PBEsol predicts that RbNi₃HgS₂ [R-3m] has an E_f of -0.5 eV atom⁻¹. r²SCAN+rVV10 predicts that NaCu2S2 [Pnnm] has an E_f of -0.6 eV atom⁻¹. r²SCAN+rVV10 predicts that Mg4ReN5 [I4/m] has a DOS effective mass of electrons m_de of 0.76 mₑ, a m*_e along the lightest axis of 0.25 mₑ, an effective electron mass m_n* in the direction of largest mass of 0.66 mₑ, a vertical energy gap from the conduction band edge to the next band up of 1.24 eV, a hole DOS mass of 1.00 mₑ and a hole effective mass in the lightest direction of 0.50 mₑ. r²SCAN, at 300 K with vibrations predicts that InS [Pnnm] has a mean atomic volume at T = 300 K (r²SCAN, lattice vibrations included) of 25.03 Å³ per atom. Experiment gives it a volume of 23.29 Å³/atom (diffraction).